r²SCAN gives beta-tellurium trioxide an atomic volume of 11.5 Å3/atom. In the lab, TeO3 (R-3c) shows a volume of 11.27 Å³/atom (diffraction).